First-principles data

Compound & Symmetry & Functional & Result & experiment \\
\hline
VSbF$_2$ & C2/m, no. 12 & HSE06 & maximum absolute local magnetic moment on V (atomic-sphere integration) 2.26 μB & - \\
BaCo$_3$C$_4$O$_{12}$ & R3, no. 146 & HSE06 & maximum absolute local magnetic moment on Co (atomic-sphere integration) 2.64 μB & - \\
VTl$_3$Br$_7$ & C2, no. 5 & HSE06 & maximum absolute local magnetic moment on V (atomic-sphere integration) 1.79 μB; maximum absolute local magnetic moment on Br (atomic-sphere integration) 0.23 μB; maximum absolute local magnetic moment on Tl (atomic-sphere integration) 0.16 μB & - \\
FeTe$_3$O$_7$Cl & P2$_1$/c, no. 14 & HSE06 & maximum absolute local magnetic moment on Fe (atomic-sphere integration) 3.88 μB; maximum absolute local magnetic moment on O (atomic-sphere integration) 0.16 μB & - \\
β-FeLiPO$_4$ & - & HSE06 & maximum absolute local magnetic moment on Fe (atomic-sphere integration) 3.46 μB & FeLiPO4 (olivine, orthorhombic, Pnma): ordered moment = 4.09 μB (for Fe, quoted from earlier work) \\
FeZnAg$_2$O$_4$ & P2/m, no. 10 & HSE06 & maximum absolute local magnetic moment on Fe (atomic-sphere integration) 3.67 μB & - \\
Rh$_3$K$_8$O$_8$ & C2/m, no. 12 & HSE06 & maximum absolute local magnetic moment on Rh (atomic-sphere integration) 0.73 μB; maximum absolute local magnetic moment on O (atomic-sphere integration) 0.16 μB & - \\
Al$_2$FeCa$_2$Si$_3$O$_{13}$ & P2$_1$/m, no. 11 & HSE06 & maximum absolute local magnetic moment on Fe (atomic-sphere integration) 4.00 μB; maximum absolute local magnetic moment on O (atomic-sphere integration) 0.71 μB & - \\
BaAgC$_2$O$_6$ & C2/c, no. 15 & HSE06 & maximum absolute local magnetic moment on Ag (atomic-sphere integration) 0.47 μB; maximum absolute local magnetic moment on O (atomic-sphere integration) 0.12 μB & - \\
NiMg$_2$O$_3$ & C2/m, no. 12 & HSE06 & maximum absolute local magnetic moment on Ni (atomic-sphere integration) 1.71 μB & - \\
Mn$_4$MgO$_8$ & Imm2, no. 44 & HSE06 & maximum absolute local magnetic moment on Mn (atomic-sphere integration) 3.33 μB & - \\
CuPtTeO6 & C2/c & HSE06 & maximum absolute local magnetic moment on Cu (atomic-sphere integration) 0.80 μB & - \\
NaMnVO4 & Cmcm & HSE06 & maximum absolute local magnetic moment on Mn (atomic-sphere integration) 4.17 μB & - \\
MoNb$_3$Se$_8$ & Pm, no. 6 & HSE06 & maximum absolute local magnetic moment on Nb (atomic-sphere integration) 0.57 μB; maximum absolute local magnetic moment on Mo (atomic-sphere integration) 0.39 μB & - \\
VAg$_2$K$_3$Cl$_9$ & P$\bar{3}$m1, no. 164 & HSE06 & maximum absolute local magnetic moment on V (atomic-sphere integration) 1.77 μB; maximum absolute local magnetic moment on Ag (atomic-sphere integration) 0.20 μB; maximum absolute local magnetic moment on Cl (atomic-sphere integration) 0.14 μB & - \\
KMn(HCO$_2$)$_3$ & C2/c, no. 15 & HSE06 & maximum absolute local magnetic moment on Mn (atomic-sphere integration) 4.30 μB & - \\